Simulation summary

crystal & space group & case & method & remark & highest Γ-point phonon frequency [1/cm] & expt. \\
\hline
VCrNi8 & P4/m, no. 83 & +2.4% (001) biaxial strain, out-of-plane dimension fixed & SevenNet-0 (machine-learned potential) & without LO-TO splitting & 262 & - \\
DyRh2PtB & P4/mmm, no. 123 & - & hybrid DFT (HSE06) & without LO-TO splitting & 576 & - \\
hcp Ru & P63/mmc & -2% uniaxial strain along [1-100] & DFT (r2SCAN) & without LO-TO splitting & 256 & - \\
β-TaNO & P21/c & -1% biaxial strain in the (001) plane & DFT (r2SCAN) & without LO-TO splitting & 864 & unstrained TaNO (P21/c): highest zone-centre phonon 835 cm⁻¹ (powder, Raman at ambient conditions) \\
InAl2 & C2/m, no. 12 & - & DFT (PBEsol) & without LO-TO splitting & 270 & - \\
Ca2CdZn2Te5 & I-4m2 & - & DFT (r2SCAN) & without LO-TO splitting & 244 & - \\
ordered Ga0.2Al0.8As & Cm, no. 8 & - & DFT (PBEsol) & without LO-TO splitting & 365 & - \\
LiIBr2 & P6_3/mmc, no. 194 & - & vdW-DF3-opt1 & without LO-TO splitting & 265 & - \\
NiPdZn2As2 & P-4m2 & +0.75% uniaxial strain along [100] & DFT (r2SCAN) & without LO-TO splitting & 233 & - \\
W3Ta & Ama2, no. 40 & - & SevenNet-l3i5 (machine-learned potential) & without LO-TO splitting & 217 & - \\
VRh & Cmmm, no. 65 & +4.5% (100) biaxial strain, out-of-plane dimension fixed & SevenNet-0 (machine-learned potential) & without LO-TO splitting & 233 & - \\
MgSnPAs & R3m, no. 160 & - & DFT (PBEsol) & without LO-TO splitting & 380 & - \\
Ag2HgBr2I2 & P1, no. 1 & +1.5% (010) biaxial strain, out-of-plane dimension fixed & DFT (r2SCAN) & without LO-TO splitting & 139 & - \\
FeAu & P4/nmm & - & DFT (r2SCAN) & without LO-TO splitting & 221 & - \\
In4N3As & P3m1, no. 156 & - & PET-OMat-S (machine-learned potential) & without LO-TO splitting & 507 & - \\
HfZrRuZn & I4/mmm & on the lattice of HfNbRuZn & DFT (r2SCAN) & without LO-TO splitting & 254 & - \\